DFT results

revPBE predicts that the (100) surface plane of orthorhombic Mn2HgS3 (manganese mercury sulfide) (space group Imm2) (4.1 Å film) has a maximum site-projected spin moment of 4.551 Bohr magnetons. PBE+U gives HfV3O8 (space group Pmmm) a maximum site-projected spin moment of 1.064 Bohr magnetons. LAK gives a neutral Sb vacancy in AlSb (space group F-43m) (32-atom cell) a maximum site-projected spin moment of 0.057 Bohr magnetons. DFT-PBE predicts that CoAl2O4 (space group Fd-3m) has a maximum site-projected spin moment of 2.561 Bohr magnetons. Measurements on it find an ordered moment of 1.9 μB (spinel, for Co, collinear, along [001]). DFT-PBE gives a neutral H vacancy defect (site 1 of 2) in monoclinic H2LiN (space group C2) (32-atom cell) (remark: doubtful) a maximum site-projected spin moment of 0.559 Bohr magnetons. vdW-DF-cx gives rhombohedral CrSiTe3 (chromium silicon tritelluride) (space group R-3) a maximum site-projected spin moment of 3.105 Bohr magnetons. In the lab, it shows an ordered moment of 2.8 μB (rhombohedral van der Waals layered, single crystal, for Cr, 2 K, isothermal magnetization). DFT-r2SCAN predicts that kieserite-type FeH2O5S (remark: not the ground state) has a maximum site-projected spin moment of 3.674 Bohr magnetons. DFT-PBEsol predicts that the (11-20) surface of Mn2NiAuSb2 (space group R3m) (8.6 Å film) (remark: doubtful: differences from other cells or methods may come from unequal k-meshes, smearings or other settings) has a maximum site-projected spin moment of 3.912 Bohr magnetons.